Measurements on SrAl2Si2 (P-3m1) at ambient pressure find a melting point of 1293 K (thermal analysis). DFT (r2SCAN) gives SrAl2Si2 (P-3m1) (at 3 GPa) an electronic density of states near the Fermi level (within about 0.2 eV) of 0.095 states/eV per atom and a melting temperature Tm of 1316 K.
DFT-PBEsol gives Sn2Ag3Au3 (Pmm2) an a of 3.024 Å, a lattice parameter b of 9.382 Å, a unit-cell parameter c of 5.308 Å, a ρ of 12.70 g/cm3, an average nearest-neighbor distance ⟨dNN⟩ of 2.875 Å and a distance from tin to the closest atom in its first coordination shell of 2.994 Å.
DFT-PBEsol predicts that TiTaO4 (Cmmm) (+0.5% biaxial strain in the (100) plane) has an a of 6.607 Å, a lattice parameter b of 6.781 Å, a unit-cell parameter c of 2.999 Å, a ρ of 7.238 g/cm3, an average nearest-neighbor distance ⟨dNN⟩ of 2.002 Å and a distance from titanium to the closest atom in its first coordination shell of 1.989 Å.
DFT-PBE predicts that Pb2MgSeTe2 (P-3m1) has a ΔHf of -0.59 eV per atom.
DFT-PBE gives V8N5 (Cmmm) (constrained to the Nb8N5 lattice) an average nearest-neighbor distance ⟨dNN⟩ of 2.100 Å and an average distance from the V site to the atoms in its nearest-neighbour shell of 2.162 Å.
hybrid DFT (HSE06) gives SnCu2O4 (I-42m) a theoretical band gap Eg of 0.00 eV.
vdW-DF-C09 gives ZnCl2 (R-3m) a theoretical smallest direct gap of 4.487 eV.
DFT-PBEsol predicts that TiSnO4 (F-43m) (remark: doubtful) has an average nearest-neighbor distance ⟨dNN⟩ of 1.819 Å.